PBE+D3(BJ) predicts that ZrHf2S4Se2 (P3m1) has a volume of 22.5 Å3/atom.

PBE gives tetragonal Al10CuPt4 (No. 139) (+1.2% [110] uniaxial strain) a volume of 17.3 Å3/atom.

rigid-ion Morse (force field) predicts that natisite-type Li2O5SiTi (+1.5% (001) biaxial strain) (remark: doubtful: it relaxed to a cell whose proportions differ from the given one's by over 8%) has a volume of 9.8 Å3/atom.

r2SCAN predicts that tetragonal ordered Hf0.25Zr0.75O2 (No. 115) has an effective mass of electrons of 0.86 mₑ.

LDA predicts that trigonal ordered Cd0.5Mg0.5S (No. 156) has a calculated energy band gap of 1.65 eV.

PBE predicts that tetragonal PW (No. 109) has a D(E) averaged from about 0.2 eV below to about 0.2 eV above EF of 0.526 states/eV per atom and a ⟨vF⟩ of 4.815 10⁵ m/s.

MACE-MPA-0 (machine-learned potential) predicts that orthorhombic Ga4Na9 (No. 63) (+3% (001) biaxial strain) has a volume of 28.0 Å3/atom.

B3LYP predicts that monoclinic Co2O7SiW (No. 8) has a calculated energy band gap of 3.66 eV.

SevenNet-l3i5 (machine-learned potential) predicts that W3MoO12 (P4/mmm) (-3% uniaxial strain along [001]) has a volume of 14.0 Å3/atom.

In experiments on Ag (P63/mmc), the volume is 18.04 Å³/atom (diffraction). MEAM (force field) gives 4H-Ag (No. 194) (P63/mmc before relaxation) a volume of 16.9 Å3/atom.

PBEsol gives rock-salt NbC (Fm-3m) (on the lattice of NbN) a mean nearest-neighbour (NN) spacing of 2.189 Å and an average nearest-neighbor distance at the 6-coordinate C site of 2.189 Å.

PBEsol gives hexagonal FeN2W (No. 187) an a-axis length of 2.841 Å, a cell parameter along the c axis of 10.64 Å, a density ρ of 11.95 g/cc and a mean nearest-neighbour (NN) spacing of 2.110 Å.

In the lab, unstrained O3Y2 (Ia-3) shows a band gap of 5.6 eV (approximate). GW (G0W0 from PBE) gives hexagonal O3Y2 (No. 164) (shear strain of +4.5% between the [11-20] and [0001] directions) a calculated energy band gap of 5.81 eV.

SevenNet-0 (machine-learned potential) gives rhombohedral Mg2O6SiSn (No. 146) a minimum optical phonon frequency ω_min at the Γ point (imaginary modes negative) of 184.5 cm^-1.

GFN1-xTB (tight binding) gives hexagonal CGe2Si (No. 187) (at 6 gigapascals) a volume of 15.9 Å3/atom.

PBEsol predicts that B1 SZn has a D(E) averaged from about 0.2 eV below to about 0.2 eV above EF of 0.133 states/eV per atom and a relative energy E_rel vs. the P63mc (form 1) polymorph of 268.3 meV per atom.

PBEsol+SOC predicts that anti-NiAs-type NNb ((0001) plane strained biaxially by +3%, remaining dimensions unchanged) has a D(E) averaged from about 0.2 eV below to about 0.2 eV above EF of 0.246 states/eV per atom and a ⟨vF⟩ of 4.357 10⁵ m/s.

MACE-MPA-0+D3(BJ) (machine-learned potential) predicts that monoclinic ordered Sb2S1.5Te1.5 (No. 10) has a Hill shear modulus of 14.29 GPa and an aggregate Young's modulus Y (VRH) of 37.08 GPa.

PBE+U predicts that orthorhombic Ba2GdInTl10 (No. 71) has a magnetization M of 0.00 μB/atom.

PBE+U predicts that orthorhombic Ag2Mn2O7Si2 (No. 40) has a largest single-site spin moment (m_max) of 4.590 μ_B.

rSCAN gives monoclinic CdMn2O3 (No. 12) (spin-unpolarized) (remark: doubtful: it includes the strain energy of another functional's geometry) an energy difference ΔE with respect to the ferromagnetically initialised state of 2219 meV per Mn atom.

As measured, LaMn2Si2 (I4/mmm) has a volume of 18.03 Å³/atom (diffraction). RPBE predicts that tetragonal LaMn2Si2 (No. 139) has a volume of 17.6 Å3/atom.

LDA gives tetragonal Se3Te (No. 123) (+1.6% [001] uniaxial strain) (remark: without LO-TO splitting) a highest-frequency Γ mode without LO–TO splitting of 175 cm^-1.

PBEsol gives TiSi (Cmmm) (-0.8% uniaxial strain along [001]) a volume of 14.1 Å3/atom.

PET-OMat-S (machine-learned potential) gives tetragonal HfSeSi (No. 129) (-1% (001) biaxial strain) (remark: doubtful: it relaxed to a cell whose proportions differ from the given one's by over 8%; without LO-TO splitting) a highest-frequency Γ mode without LO–TO splitting of 330 cm^-1.

HSE06@PBE gives monoclinic Ge3Se3SnTe (No. 6) a calculated Eg^dir of 1.060 eV.

r2SCAN predicts that orthorhombic AsGaInN (No. 24) has a minimum optical phonon frequency ω_min at the Γ point (imaginary modes negative) of 84.96 cm^-1.

PBEsol predicts that orthorhombic O6Pb2TaY (No. 38) has an effective mass of electrons of 0.45 mₑ.

PBE+D3(BJ) predicts that rhombohedral AgAlAu5Sn (No. 160) has a volume of 17.8 Å3/atom.

As measured, Ta (Im-3m) has a density of 16.6 g/cm³ (bulk). r2SCAN predicts that fcc Ta has a density ρ of 16.10 g/cc, a mean nearest-neighbour (NN) spacing of 2.978 Å, an a-axis length of 4.211 Å and a minimum distance from Ta to any other atom of 2.978 Å.

PBE predicts that hexagonal AgCu2In2Ni (No. 187) has a volume of 16.4 Å3/atom.

r2SCAN gives monoclinic ordered Sn1.5Ge1.5N4 (No. 5) an effective mass of electrons of 0.14 mₑ.